Simulation summary

Ta4SiC2As (space group P-6m2); GGA-PBEsol; bulk modulus 239 GPa
monoclinic VRbOCl4 (space group C2); r²SCAN; bulk modulus 11 GPa
triclinic Cd2Mg2Se2TeS (space group P1); GGA-PBEsol; bulk modulus 48 GPa
orthorhombic Mo5Al (space group Cmmm); GGA-PBEsol; bulk modulus 239 GPa
cubic PbCoFe2 (space group F-43m); GGA-PBEsol; bulk modulus 162 GPa
cubic YRa2AsO6 (space group Fm-3m); BEEF-vdW; bulk modulus 128 GPa
monoclinic Li2Ag4CaSr5 (space group C2/m); GGA-PBEsol; bulk modulus 26 GPa
trigonal PtRh2Cu3 (space group P3m1); GGA-PBEsol; bulk modulus 225 GPa
cubic PtMn4Ta (space group F-43m); GGA-PBEsol; bulk modulus 291 GPa
MgO (space group Pm-3n); GGA-PBEsol; bulk modulus 99 GPa; vs measured: MgO (periclase, Fm-3m): bulk modulus 159.9 GPa (single crystal, 298 K, isothermal, ultrasonic interferometry)
IrO2 (space group Pa-3); r²SCAN; bulk modulus 325 GPa
monoclinic Nb3Si5As (space group C2); HISS; bulk modulus 197 GPa
monoclinic Cd2Ge2P3As (space group C2); HISS; bulk modulus 78 GPa
tetragonal VCu2AuSe4 (space group P-42m); PET-MAD-S 1.6 (machine-learned potential); bulk modulus 36 GPa
rhombohedral SnLu2CaO6 (space group R3); SevenNet-0 (machine-learned potential); bulk modulus 136 GPa
orthorhombic Sn2AlGaRh4 (space group Pmmm); MACE-MPA-0 (machine-learned potential); bulk modulus 159 GPa
tetragonal GaRhBa (space group P4/nmm); MACE-MPA-0 (machine-learned potential) (remark: doubtful: it relaxed to a cell whose proportions differ from the given one's by over 8%); bulk modulus 10 GPa
rhombohedral CaBaPBr (space group R-3m); PET-OMat-S (machine-learned potential) (remark: doubtful: it relaxed to a cell whose proportions differ from the given one's by over 8%); bulk modulus 12 GPa
tetragonal Pb2CdMgP4 (space group I-4); GGA-PBEsol; bulk modulus 55 GPa
tetragonal SnGe2SiTe8 (space group P-4); r²SCAN (remark: doubtful: it relaxed to a cell whose proportions differ from the given one's by over 8%); bulk modulus 14 GPa
orthorhombic In3Zn3Ag3Ti2Zr (space group Cmm2); r²SCAN; bulk modulus 101 GPa
tetragonal La3Ba (space group P4/mmm); GGA-PBEsol; bulk modulus 21 GPa
La3ZnGa2 (space group P4/mmm); HSE; bulk modulus 52 GPa
Au (space group R-3m); PET-OMAD-S (machine-learned potential); bulk modulus 162 GPa; vs measured: Au (Fm-3m): bulk modulus 172 GPa (298 K, adiabatic, polycrystalline average)
orthorhombic Au3AgY4Te2 (space group Imm2); MACE-MPA-0 (machine-learned potential); bulk modulus 67 GPa
monoclinic TiTaGe2Si2 (space group C2); PET-OMAD-S (machine-learned potential); bulk modulus 149 GPa
PbZrF6 (space group Fm-3m); PET-MAD-S 1.6 (machine-learned potential); bulk modulus 50 GPa
monoclinic HgSb2S4 (space group C2/m); PET-OMat-S+D3(BJ) (machine-learned potential); bulk modulus 32 GPa
monoclinic Ga2AgRh3 (space group P2/m); SevenNet-l3i5 (machine-learned potential); bulk modulus 173 GPa
monoclinic Ta2MgO6 (space group C2/m); SevenNet-l3i5 (machine-learned potential); bulk modulus 110 GPa; vs measured: Ta2MgO6 (P42/mnm): bulk modulus 205.8 GPa (powder, high-pressure synchrotron X-ray diffraction)
orthorhombic GaZnHfMg (space group Pmmm); PET-OMat-S (machine-learned potential); bulk modulus 87 GPa
hexagonal LuHBr2 (space group P6_3/mmc); rVV10; bulk modulus 33 GPa